Q: What does PBE+D3(BJ) give for Cd3ZnCl8 (C2/m)?
A: The a is 16.01 Å, the lattice constant b is 3.780 Å, the c is 11.94 Å, the ρ is 3.911 g cm⁻³, the ⟨dNN⟩ is 2.576 Å and the interaxial angle β in the conventional cell is 126.3 degrees.

Q: What does PBE+D3(BJ) give for BiSbBr6 (C2)?
A: The a is 7.066 Å, the lattice constant b is 12.24 Å, the c is 6.830 Å, the ρ is 4.842 g cm⁻³, the ⟨dNN⟩ is 2.835 Å and the interaxial angle β in the conventional cell is 109.9 degrees.

Task: estimate the DFT (PBE) result for As_O (site 1 of 2) in BaZrO3 (I4/mcm) (site fraction 1/18).
Answer: a 6.092 Å, c 8.504 Å, average distance from the impurity site to the 2 nearest atoms 2.518 Å and per-atom volume change ΔV/V0 4.226 %

Q: What does DFT (PBE) give for Ga4ScAlAs6 (Cm)?
A: The a is 15.27 Å, the lattice constant b is 4.100 Å and the c is 9.856 Å.

Q: What does DFT (PBE) give for InAl2P3 (Cm)?
A: The a is 6.906 Å, the lattice constant b is 11.96 Å and the c is 6.539 Å.

Task: estimate the DFT (PBE) result for Ag_Si in ordered Sn0.5Si0.5O2 (Cmmm) (site fraction 1/4).
Answer: a 6.446 Å, lattice constant b 6.560 Å, c 3.058 Å, average distance from the impurity site to the 6 nearest atoms 2.107 Å and per-atom volume change ΔV/V0 5.445 %

Task: estimate the DFT (PBEsol) result for Ga_Sn in MgSnO3 (R32) (25% Ga substitution).
Answer: a 5.209 Å, c 14.09 Å, average distance from the impurity site to the 6 nearest atoms 2.029 Å and per-atom volume change ΔV/V0 -2.434 %

Task: estimate the PBE+D3(BJ) result for V substituting for Mo (next to 6 Se) in W2Mo2S3Se5 (P3m1) (1 in 6).
Answer: a 3.229 Å, c 24.92 Å, average distance from the impurity site to the 6 nearest atoms 2.471 Å and per-atom volume change ΔV/V0 -0.476 %

Task: estimate the DFT (PBE) result for Se_As in InGaAsSb (R3m) (25% Se substitution).
Answer: a 4.444 Å, c 21.50 Å, average distance from the impurity site to the 4 nearest atoms 2.757 Å and per-atom volume change ΔV/V0 2.317 %

Task: estimate the DFT (PBE) result for Sr2Zr2Ir4Ga (C2/m).
Answer: a 10.99 Å, lattice constant b 4.068 Å, c 8.975 Å and interaxial angle β in the conventional cell 109.1 degrees

Task: estimate the DFT (PBE) result for ordered Al0.5Ga0.5As (P3m1).
Answer: a 4.046 Å, c 6.657 Å, ρ 4.337 g cm⁻³, ⟨dNN⟩ 2.481 Å and mean Al–neighbor distance (4 nearest neighbors) 2.480 Å

Q: What does DFT (PBE) give for N_O (next to 1 Nb and 1 Ta) in TaNbO5 (P2_1/m) (site fraction 1/20)?
A: The a is 3.948 Å, the lattice constant b is 3.850 Å, the c is 13.15 Å, the average distance from the impurity site to the 2 nearest atoms is 1.951 Å and the per-atom volume change ΔV/V0 is 0.372 %.

Task: estimate the DFT (PBEsol) result for S_As (site 5 of 6) in Ga2AlAs3 (Cm) (16.7% S substitution).
Answer: a 20.48 Å, lattice constant b 4.130 Å, c 6.914 Å, average distance from the impurity site to the 4 nearest atoms 2.434 Å and per-atom volume change ΔV/V0 -0.086 %

Experiment gives LaNi2As2 (P4/nmm) c = 9.47 Å (tetragonal CaBe2Ge2-type, diffraction).
Q: What does DFT (PBE) give for LaNi2As2 (P4/nmm)?
A: The a is 4.273 Å, the c is 9.487 Å, the ρ is 7.787 g cm⁻³, the ⟨dNN⟩ is 2.573 Å and the shortest interatomic distance is 2.406 Å.

Q: What does r2SCAN meta-GGA give for ScBiO2S (P-6m2)?
A: The a is 3.734 Å and the c is 13.30 Å.

Task: estimate the DFT (PBEsol) result for CoCuAl2 (P4/mmm).
Answer: a 2.841 Å and c 5.975 Å

Task: estimate the DFT (PBEsol) result for Pt4Ni4Ge3Si5 (Pm).
Answer: a 5.416 Å, lattice constant b 3.500 Å, c 11.71 Å and interaxial angle β in the conventional cell 90.39 degrees

Q: What does r2SCAN+D3(BJ) give for P_Te (site 3 of 9) in Bi2Sb4Te9 (P1) (site fraction 1/18)?
A: The a is 4.284 Å, the lattice constant b is 10.63 Å, the c is 11.34 Å, the average distance from the impurity site to the 6 nearest atoms is 2.985 Å and the per-atom volume change ΔV/V0 is -2.230 %.

Task: estimate the DFT (PBE) result for Si_N in Li2CN2 (I4/mmm) (site fraction 1/18).
Answer: a 3.785 Å, c 8.777 Å, average distance from the dopant site to its nearest neighbor 1.741 Å and per-atom volume change ΔV/V0 5.180 %

Experimentally, Ta3S2 (Aem2) has a = 7.478, b = 17.222, c = 5.605 Å (diffraction, on the paper's own axes).
Q: What does DFT (PBE) give for Ta3S2 (Aem2)?
A: The a is 7.526 Å, the lattice constant b is 17.39 Å and the c is 5.648 Å.

Task: estimate the DFT-LDA result for N_C (6-fold site) in Sc4C3 (R-3m) (16.7% N substitution).
Answer: a 3.667 Å, c 27.01 Å, average distance from the impurity site to the 6 nearest atoms 2.349 Å and per-atom volume change ΔV/V0 -1.697 %

Q: What does DFT (PBEsol) give for Al_Zn in MgZnSiO4 (Imma) (site fraction 1/4)?
A: The a is 5.729 Å, the lattice constant b is 5.792 Å, the c is 8.114 Å, the average distance from the impurity site to the 6 nearest atoms is 1.956 Å and the per-atom volume change ΔV/V0 is 0.580 %.

Task: estimate the r2SCAN meta-GGA result for Zr substituting for Hf (6-fold site) in Hf3Si2 (P4/mbm) (16.7% Zr).
Answer: a 7.007 Å, c 3.672 Å, average distance from the impurity site to the 6 nearest atoms 2.783 Å and per-atom volume change ΔV/V0 0.770 %

Task: estimate the r2SCAN meta-GGA result for ordered Hf0.75Zr0.25O2 (I-42m).
Answer: a 5.067 Å and c 10.42 Å

Q: What does DFT (PBEsol) give for Ga substituting for Hg in CdHgZnSe3 (Imm2) (1 in 5)?
A: The a is 4.205 Å, the lattice constant b is 4.172 Å, the c is 17.94 Å, the average distance from the impurity site to the 4 nearest atoms is 2.472 Å and the per-atom volume change ΔV/V0 is -0.618 %.

Task: estimate the DFT (PBEsol) result for CdGePAs (R3m).
Answer: a 4.070 Å, c 20.18 Å, ρ 5.005 g cm⁻³, ⟨dNN⟩ 2.448 Å and shortest interatomic distance 2.376 Å

Task: estimate the DFT-LDA result for a 2D sheet of VF4 (remark: doubtful).
Answer: a 4.765 Å and lattice constant b 5.240 Å

Q: What does DFT (PBEsol) give for D03 TaW3?
A: The a is 6.361 Å, the ρ is 18.90 g cm⁻³, the ⟨dNN⟩ is 2.755 Å and the shortest interatomic distance is 2.755 Å.

Q: What does r2SCAN meta-GGA give for AlI3O9 (P6_3)?
A: The a is 9.020 Å, the c is 5.245 Å, the ρ is 4.957 g cm⁻³, the ⟨dNN⟩ is 1.821 Å and the mean Al–neighbor distance (6 nearest neighbors) is 1.905 Å.

Task: estimate the DFT (PBEsol) result for ordered TiSe0.5S0.5 (P-6m2).
Answer: a 3.277 Å, c 6.599 Å, ρ 5.594 g cm⁻³, ⟨dNN⟩ 2.483 Å and shortest interatomic distance 2.454 Å

Q: What does DFT (PBEsol) give for Br_Se in Cu2ZnSnSe4 (I-42m) (site fraction 1/16)?
A: The a is 5.708 Å, the c is 11.33 Å, the average distance from the impurity site to the 4 nearest atoms is 2.677 Å and the per-atom volume change ΔV/V0 is 1.482 %.

Q: What does DFT (PBE) give for Al_Hg (4-fold site) in PbHg2Zn3Se6 (Cm) (site fraction 1/6)?
A: The a is 15.25 Å, the lattice constant b is 4.167 Å, the c is 11.28 Å, the average distance from the impurity site to the 4 nearest atoms is 2.450 Å and the per-atom volume change ΔV/V0 is -0.708 %.